DFT results

Formula  Space group  Case  Functional  Remark  Result  expt.
tetragonal perovskite NbKO3  -  -1.5% uniaxial strain along [001]  optB88-vdW  -  energy relative to the unstrained cell 1.527 meV/atom; uniaxial stress, positive in tension -2.586 GPa  -
MgBaPH  P63mc  -2% biaxial strain in the (0001) plane  HSE06  -  calculated band gap 1.77 eV  -
Ga4Se3S  P63mc  +2.4% biaxial strain in the (0001) plane  r2SCAN+D3(BJ)  -  volume 24.6 Å³/atom  -
Ti2RuB2  P4/mbm  -  r²SCAN  doubtful  resistivity at 300 K 29.1 μΩ cm  -
Sc6O  P-31m  at 0.5 GPa  r²SCAN  -  density of states within about 0.2 eV of the Fermi level 1.429 states/eV per atom  -
Sr6SnGeO2  Fm-3m  -  r2SCAN0  -  calculated band gap 0.95 eV  -
Ga2InP3  I-4m2  +2.4% biaxial strain in the (001) plane, other dimensions held  MS2  -  calculated smallest direct gap 1.396 eV  -
Sc2PtGa3  P3m1  -  LDA  -  formation energy -0.85 eV/atom  -
PtMoZr2  Fm-3m  -  PBEsol  -  elastic constant C44 72.67 GPa; Poisson's ratio (Hill average) 0.317; longitudinal speed of sound in a polycrystal 5.071 km/s; transverse speed of sound in a polycrystal 2.624 km/s; elastic Debye temperature 334.9 K  -
ZnLiKTe2  P3m1  -  optB86b-vdW  -  hole mass (harmonic mean over directions) 0.391 m_e  -
PdHf2  I4/mcm  -  PBEsol  -  volume 19.1 Å³/atom  PdHf2 (I4/mmm): volume 19.48 Å³/atom (diffraction)
AlSiTe  R-3m  +1.5% shear strain between [1-100] and [0001]  r2SCAN+rVV10  -  lowest optical phonon at the zone centre (negative if imaginary) 45.12 cm⁻¹; mean lattice thermal conductivity at 300 K 21.16 W/(m K); lattice thermal conductivity across the c axis at 300 K 30.61 W/(m K); lattice thermal conductivity along the c axis at 300 K 2.243 W/(m K); mean lattice thermal conductivity at 300 K with a single isotope of each element 23.63 W/(m K)  -
MoW3Se8  P-6m2  -1.2% biaxial strain in the (0001) plane  HSE06  -  calculated band gap 1.47 eV  -
NbAlBa2O6  Fm-3m  -  PBEsol  without LO-TO splitting  highest zone-center phonon 760 cm-1  -
Zn2SSe  P3m1  -  RS-DDH  -  calculated band gap 2.69 eV  -
BaSrNI  P63mc  -  PBEsol  -  bulk modulus 43 GPa  -
AlAuBa2O4  P4/mmm  -  MACE-MPA-0 (machine-learned potential)  without LO-TO splitting  highest zone-center phonon 568 cm-1  -
Zn6S3SeTe2  P3m1  -  HSE06  -  electron effective mass 0.16 m_e  -
AuCsSe  Cmcm  -  LDA  -  calculated smallest direct gap 1.828 eV  -
Al3GaN4  R3m  +2% biaxial strain in the (0001) plane, other dimensions held  r²SCAN  -  mean distance to the nearest neighbour 1.911 Å; shortest distance from Ga to its first shell of neighbours 1.955 Å; longest distance from Ga to its first shell of neighbours 1.974 Å  -
Al2GeS  I-42d  -  r²SCAN  without LO-TO splitting  highest zone-center phonon 400 cm-1  -
SnHf2  I4/mcm  -  MACE-MPA-0 (machine-learned potential)  -  bulk modulus 116 GPa  -
Zn3CaMgO5  Imm2  -  SG4  -  mean electronic relative permittivity 4.207; long-wavelength refractive index (mean over directions) 2.051  -
Ag3SO4F  P-43m  -1% uniaxial strain along [110]  PBEsol  -  energy relative to the unstrained cell 0.045 meV/atom; uniaxial stress, positive in tension -0.084 GPa  -
Sn7Sb  I-42m  -  PBEsol  -  lowest optical phonon at the zone centre (negative if imaginary) 23.65 cm⁻¹  -
Ge2SeTe  R3m  +3% biaxial strain in the (0001) plane, other dimensions held  HSE06  -  calculated smallest direct gap 1.457 eV  -
PdNa2F6  P-3m1  -  r²SCAN  -  static dielectric constant 29.0  -
Cs2SeN2  R-3m  -  BEEF-vdW  -  formation energy -0.71 eV/atom  -
Sc2O3  R-3  -  PBEsol  -  static dielectric constant 18.9  Sc2O3 (phase not stated): static permittivity 14 (single crystal, 298 K, 50 Hz to 50 kHz)
Sc2CuIn  P4/mmm  at 1 GPa  PBEsol  doubtful: differences from other cells or methods may come from unequal k-meshes, smearings or other settings; without LO-TO splitting  highest zone-center phonon 236 cm-1  -
AlZn2Mo  P4/mmm  -  PET-OMAD-S (machine-learned potential)  -  volume 14.0 Å³/atom  -
Ca4As2HI  R-3m  -  MS-B86bl  -  calculated band gap 1.83 eV  -